DFT results

At the DFT-PBEsol level, a two-dimensional crystal of CdI2 (-3% in-plane biaxial strain) shows an E(ε) − E(0) of 12.17 meV atom⁻¹ and an average in-plane stress (tensile positive) of -1.260 N/m.

According to DFT-HSE06, VO2(B) has a magnetization M of 0.3 Bohr magnetons per atom.

At the revPBE+D3(BJ) level, ZnO (space group P42/mnm) (under biaxial strain of +3% in the (001) plane) shows a CBM effective mass of 0.17 mₑ. In experiments on unstrained ZnO (P63mc), the electron mass is 0.3 m_e.

According to PET-MAD-S 1.6 (machine-learned potential), wurtzite ZnSe (space group P63mc) (under biaxial strain of +1% in the (0001) plane) has a cell volume per atom of 23 Å³ per atom. As measured, unstrained ZnSe (P63mc) has a volume of 22.39 Å³/atom (diffraction).